DFT results

Within HSE06@PBE, LaSO (No. 64) is found to have a computed lowest direct band-gap energy E_dir of 3.115 eV.
The (110) surface of zinc-blende GaN (F-43m) (9.7 Å film) was studied in LDA, where its computed lowest direct band-gap energy E_dir equals 1.497 eV. Measurements on bulk GaN (zincblende, F-43m) find a band gap of 3.3 eV (0 K, direct).
ordered Cd0.2Zn0.8S (No. 160) was studied in B3LYP+D4, where its computed lowest direct band-gap energy E_dir equals 3.080 eV. As measured, Cd0.2Zn0.8S (alloy, F-43m) has a band gap of 3.25 eV (film, 190 nm, optical absorption).
The (110) surface of Na2BrF (P4/mmm) (14.0 Å film) was studied in HSE06@PBE, where its computed lowest direct band-gap energy E_dir equals 6.129 eV.
Within GGA-PBEsol, the (11-20) ordered MgS0.5Se0.5 surface (No. 166) (9.4 Å slab) is found to have a computed lowest direct band-gap energy E_dir of 1.066 eV.
Within GGA-PBE, the (100) surface of HfZrO4 (Pmmn) (3.6 Å film) is found to have a computed lowest direct band-gap energy E_dir of 3.828 eV.
CdHgSTe (P3m1) was studied in HSE06, where its computed lowest direct band-gap energy E_dir equals 0.394 eV.
RuGeS (No. 31) was studied in r²SCAN, where its computed lowest direct band-gap energy E_dir equals 1.018 eV.
Within LDA, the (11-20) Ga2AlAsSb2 surface (No. 156) (4.2 Å slab) is found to have a computed lowest direct band-gap energy E_dir of 1.468 eV.
A sheet of Sb2SeTe2 (R3m) (2 layers) was studied in HSE06@PBE, where its computed lowest direct band-gap energy E_dir equals 0.639 eV. Experimentally, bulk Sb2SeTe2 (alloy, R-3m) has a band gap of 0.24 eV (300 K, infrared transmission).
Within HSE06, the (110) t-LaVO4 surface (10.5 Å slab) is found to have a computed lowest direct band-gap energy E_dir of 4.414 eV.
Within r2SCAN+D3(BJ), the (010) surface of SnSi2CGe2 (Cm) (3.7 Å film) is found to have a computed lowest direct band-gap energy E_dir of 1.143 eV.